Within r2SCAN+rVV10, SnGe2O6 (#136) is found to have an atomic volume of 10 Å^3/atom.
Within r²SCAN, SrFeIrO6 (#149) is found to have an atomic volume of 13 Å^3/atom.
Within r2SCAN+U, Sr5Mn5O13 (#83) is found to have a rigidity modulus of 86 GPa and a Young modulus of 213 GPa.
TlLaSe2 (#166) was studied in G0W0 with spin-orbit coupling, where its theoretical Eg equals 2.4 eV.
Within r2SCAN+rVV10, Na2Tl3Cd2Te5 (#12) is found to have a rigidity modulus of 10 GPa and a Young modulus of 26 GPa.
lead polonide (#225) was studied in r2SCAN+rVV10, where its B0 equals 42 GPa.
Within r2SCAN+DMFT at 600 K with J = 0.88 eV and a fixed double counting, paramagnetic, with an assumed rate for phonons, Co2CrGa (Fm-3m) (j: 0.88, double counting: fixed, bands: r2scan, kelvin: 600) is found to have a paramagnetic ρ_DMFT(600 K) of 176 micro-ohm cm and a thermopower S (DMFT, PM phase, 600 K) of -19 uV/K.
Pt4Ag (#166) was studied in r²SCAN, where its B0 equals 229 GPa.
Ca2LaRuO6 (#7) was studied in r²SCAN, where its B0 equals 141 GPa.
Within DD-RSH-CAM, sulfur (#148) is found to have a theoretical Eg of 3.5 eV. In experiments on S (native sulfur, Fddd), the band gap is 2.6 eV (approximate).
MnAuSn (#216) was studied in r²SCAN, where its maximum local magnetic moment equals 4.25 Bohr magnetons, its volume magnetization μ0M equals 0.77 T, its magnitude of the spin polarisation of the Fermi-level density of states equals 24 % and its E(lowest non-FM order) − E(FM) equals 112 meV per magnetic atom. As measured, MnAuSn (F-43m) has an ordered moment of 3.8 μB (for Mn) and a saturation moment per atom of 1.267 μB (saturation magnetisation).
Within HSEsol, Pb2TeBr2 (#62) is found to have a theoretical minimum direct energy gap of 1.99 eV, a theoretical band gap in the presence of spin-orbit coupling of 1.40 eV, a density of 7.24 g/cm³ and an energy above the lowest-energy combination of other phases of 26 meV per atom.
Within phonons at Γ and the response to a field (r2SCAN+rVV10), chalcopyrite cadmium silicon phosphide (temperature: 600, carriers: holes, doping: 19) is found to have an εs (AMSET input) of 12.0 and an effective polar-mode energy Epo of 40 meV.
Within r²SCAN, Ho2Re2C3 (C2/m) is found to have a B0 of 188 GPa.
Within r²SCAN, Ba5As3O (#140) is found to have an atomic volume of 33 Å^3/atom.
Within Boltzmann equation in r2SCAN, chalcopyrite magnesium silicon arsenide is found to have a r2SCAN BTE coherent share of κ_lat at room temperature of 0.61 %, a ratio of the largest to the smallest principal lattice thermal conductivity at room temperature calculated with r2SCAN of 1.02, a lowest directional κL at room temperature (r2SCAN) of 20.92 W/m-K, an average frequency-normalised phonon broadening at room temperature at the r2SCAN level of 0.5 % and a directionally averaged lattice thermal conductivity κL at room temperature from the r2SCAN phonon BTE of 21.06 W/m-K.
SrZnSnSe4 (#40) was studied in r²SCAN, where its net spin moment equals 0.0 μB/atom.
BaAu4Al4 (#87) was studied in r²SCAN, where its density equals 9.05 g/cm³, its energy above the lowest-energy combination of other phases equals -1 meV per atom, its energy of cohesion equals 3.97 eV/atom and its density of states at the Fermi energy equals 0.18 per eV per atom.
Within r²SCAN, the (001) surface of VFe3Si2 (C2/m) is found to have a specific surface energy of 1.8 J/m².
The (116) surface of Ni5Cu2Sb (I4/mmm) (no spin) was studied in r2SCAN+rVV10, where its specific surface energy equals 2.1 J/m².
Within HSE, post-perovskite CaPtO3 is found to have a theoretical Eg of 3.1 eV.
Within AMSET without the carriers' screening of phonons (r2SCAN's bands fitted to HSE06's, with spin-orbit coupling), MgBeGe2As4 (#82) (temperature: 900, bands: hse06, carriers: electrons, doping: 19) is found to have a polar optical phonon (POP) fraction of intrinsic electron scattering at 900 K of 89 %, a polar optical phonon scattering rate of electrons in the pure crystal at 900 K of 35.0 per ps, an AMSET n-type conductivity at 900 K for n = 10¹⁹ cm⁻³ of 166 S/cm and an AMSET-predicted Seebeck coefficient α at 900 K for 10¹⁹ cm⁻³ electron doping of -330 uV/K.
Within r²SCAN, CaPd4Te2 (#136) is found to have a density of 8.63 g/cm³, an energy of cohesion of 3.97 eV/atom and a density of states at the Fermi energy of 0.34 per eV per atom.
Within r²SCAN, Y4GaGe3 (#25) is found to have a B0 of 83 GPa.